DFT results

formula  space group  system  functional  remark  result  lab value
BiCa2O6P  No. 36  -  OFR2  -  average electron effective mass 0.91 mₑ  -
Cu2GaO4Y  No. 44  -  GW (G₀W₀@PBEsol)  -  calculated Eg 2.31 eV  -
Co4Ge3SiV2  No. 38  -  r2SCAN  -  average distance d_avg from Ge to the 5 nearest atoms 2.295 Å  -
Nb5RhTa4(101) surface  No. 123  9.6 Å thick  HSE06  -  electron work function 3.61 eV  -
Al2O7V2  No. 15  Vac(O)^0 (site 2 of 4), supercell size: 44 atoms, reference: pure elements  PBEsol  doubtful  energy of formation 6.69 eV  -
GeSi7  No. 166  As(Si) (next to 6 Si), sublattice concentration 1/28  HSE06  -  N(E) within ~0.4 eV of EF 0.363 states/eV per atom  -
FeMg2Rh4Zr  No. 123  In(Mg) (site 2 of 2), sublattice concentration 1/8  r2SCAN  -  a-axis lattice constant 4.387 Å; cell length c 6.262 Å; mean distance between the dopant and its 8 nearest neighbours 2.764 Å; relative change in mean atomic volume 0.651 %  -
CrCuO3SSr2(100) surface  No. 129  7.7 Å thick  HSE06  -  calculated Eg 2.35 eV  -
BiMg2N(11-20) surface  No. 166  9.9 Å thick  MS1  doubtful: it includes the strain energy of another functional's geometry  E_surf 1.13 J/m2  -
C3Hf2Mo2(001) surface  No. 12  15.6 Å thick  HSE06  -  N(E) within ~0.2 eV of EF 0.332 states/eV per atom  -
ScTl2BiSe4  P2/m  neutral Bi-on-Tl antisite (site 1 of 2), 32-atom cell  LDA  -  cell spin magnetic moment 0.082 μB; largest local spin magnetic moment μ_spin 0.030 μB  -
BaSr4Ca8  C2/m  (110) surface, 10.3 Å film  r2SCAN+SOC  doubtful: it includes the strain energy of another functional's geometry  E_surf 0.51 J/m2  -
CaMg3  No. 194  -  r2SCAN  -  N(E) within ~0.4 eV of EF 0.551 states/eV per atom  -
Li2TeS3  P21/c  -  PBEsol  -  a-axis lattice constant 5.355 Å; b lattice parameter 11.32 Å; cell length c 7.668 Å; density 3.396 g/cm3; mean nearest-neighbour distance 2.450 Å; β (conventional cell) 91.25 degrees  a = 5.437 Å (single crystal, 293 K, single-crystal X-ray diffraction, on the paper's own axes)
AlCCr2  No. 160  vanadium substituting for Cr (site 2 of 2), sublattice concentration 1/14  PBEsol  -  energy of substitution -0.65 eV  -
FePd2Ni5  Pbam  Au substituting for Fe, 1 in 4  HISS  -  N(E) within ~0.4 eV of EF 0.208 states/eV per atom; spin polarization P close to the Fermi level -16.41 %; cell spin magnetic moment 31.03 μB; largest local spin magnetic moment μ_spin 3.515 μB  -
AlCr4W  No. 216  -  rMS-RPBEl  -  N(E) within ~0.4 eV of EF 0.603 states/eV per atom  -
tetragonal PbTiO3  P4mm  Pt substituting for Ti, 1 in 6  PBEsol  -  energy of substitution 8.24 eV  -
Cu5Pd6Ta(010) surface  No. 65  5.9 Å thick  PBEsol  -  E_surf 1.76 J/m2  -
BiInMn2Pd4  No. 12  -  r2SCAN  -  calculated Eg 0.00 eV  -
MgAgBi  F-43m  (110) surface, 21.1 Å film  MVS  -  N(E) within ~0.2 eV of EF 0.130 states/eV per atom  -
BaBiCuSe3  No. 11  -  MACE-MPA-0+D3(BJ) (machine-learned potential)  -  bulk modulus B 43 GPa  -
VHf2NbC4  C2/m  (010) surface, 7.9 Å film  PBEsol  -  E_surf 3.39 J/m2  -
NOZr6  No. 148  Se(N), sublattice concentration 1/4  mBEEF  doubtful: it includes the strain energy of another functional's geometry  energy of substitution 2.54 eV  -